With DFT (r2SCAN), we obtain for Ni$_7$Ta (I4/mmm) (remark: the magnetic order is undecided) a largest atomic moment of 0.73 μB, a magnetisation of 0.29 T, a size of the spin polarisation at Fermi level of 55 % and a lead of parallel spins over the best other order of 3 meV per magnetic atom. Calculations on Hg$_2$MnTh$_6$ (P$\bar{6}$2m) with DFT (r2SCAN) yield a largest atomic moment of 2.62 μB, a magnetisation of 0.07 T, a size of the spin polarisation at Fermi level of 1 % and a lead of parallel spins over the best other order of 20 meV per magnetic atom. With DFT (r2SCAN), we obtain for Fe$_8$MnTa$_3$ (R3m) a largest atomic moment of 3.63 μB, a magnetisation of 1.45 T, a size of the spin polarisation at Fermi level of 12 % and a lead of parallel spins over the best other order of 32 meV per magnetic atom. Calculations on FeMgO$_6$Pr$_2$ (C2/m) with DFT (r2SCAN) (remark: 4f moments left out) yield a largest atomic moment of 3.10 μB, a magnetisation of 0.00 T and a lead of parallel spins over the best other order of -12 meV per magnetic atom. With DFT (r2SCAN), we obtain for MgNi2O3 (Immm) a largest atomic moment of 1.59 μB, a magnetisation of 0.00 T and a lead of parallel spins over the best other order of -121 meV per magnetic atom. With DFT (r2SCAN), we obtain for Fe$_4$Ni$_5$ (P4/mmm) a largest atomic moment of 3.04 μB, a magnetisation of 1.77 T, a size of the spin polarisation at Fermi level of 45 % and a lead of parallel spins over the best other order of 105 meV per magnetic atom. With DFT (r2SCAN), we obtain for Au$_2$Pd$_5$ (C2/c) a largest atomic moment of 0.28 μB, a magnetisation of 0.14 T, a size of the spin polarisation at Fermi level of 68 % and a lead of parallel spins over the best other order of 7 meV per magnetic atom. With DFT (r2SCAN), we obtain for AsCoO$_3$ScSr$_2$ (P4/nmm) (remark: the magnetic order is undecided) a largest atomic moment of 0.64 μB, a magnetisation of 0.05 T, a size of the spin polarisation at Fermi level of 35 % and a lead of parallel spins over the best other order of 0.0 meV per magnetic atom. Calculations on Ba$_3$O$_9$Ru$_2$Tm (P6$_3$/mmc) with DFT (r2SCAN) (remark: 4f moments left out) yield a largest atomic moment of 1.36 μB, a magnetisation of 0.00 T and a lead of parallel spins over the best other order of -20 meV per magnetic atom. With DFT (r2SCAN), we obtain for ErMn6Sn6 (P6/mmm) (remark: 4f moments left out) a largest atomic moment of 3.63 μB, a magnetisation of 0.00 T, a size of the spin polarisation at Fermi level of 0.00 % and a lead of parallel spins over the best other order of -4 meV per magnetic atom. In the lab, it shows an ordered moment of 8 μB (for Er, at 5 K, by neutron diffraction, on a single crystal) and a saturation moment per atom of 0.3 μB (4.2 K, high-field free-powder magnetisation). With r2SCAN+U, we obtain for F$_3$LiV (R3c) a largest atomic moment of 2.28 μB, a magnetisation of 0.64 T and a lead of parallel spins over the best other order of 1 meV per magnetic atom. Calculations on O$_9$Sc$_2$V$_4$ (P$\bar{3}$c1) with DFT (r2SCAN) yield a largest atomic moment of 1.46 μB, a magnetisation of 0.00 T and a lead of parallel spins over the best other order of -18 meV per magnetic atom.